DFT results

HSE06 hybrid DFT predicts that TlLaSTe [R3m, no. 160] (in the unit cell of KLaSTe) has a calculated bandgap of 2.1 eV.

optB86b-vdW predicts that Ca2PtAu [Amm2, no. 38] has a calculated bandgap of 0.0 eV.

r2SCAN+rVV10 predicts that PdNiGe [P4/nmm] (+1.5% uniaxial strain along [110], other dimensions held) has a calculated bandgap of 0.0 eV.

Experiment gives unstrained AgAlS2 (I-42d) a band gap of 3.13 eV (single crystal, room-temperature gap). r2SCAN meta-GGA gives silver aluminum sulfide [P3m1, no. 156] (shear strain of +3.38% between the [0001] and [11-20] directions) a calculated bandgap of 2.3 eV.

optPBE-vdW predicts that CaPb2SnTe4 [P2/m] has a calculated bandgap of 0.7 eV.

HSE06 hybrid DFT gives Hf3TaCN3 [Pmmm, no. 47] a calculated bandgap of 0.0 eV.

optB88-vdW gives WRu3Si4 [R3] a calculated bandgap of 0.0 eV.

SOGGA predicts that CdZnSeTe [Pmm2, no. 25] (+3% (001) biaxial strain) has a calculated bandgap of 0.6 eV.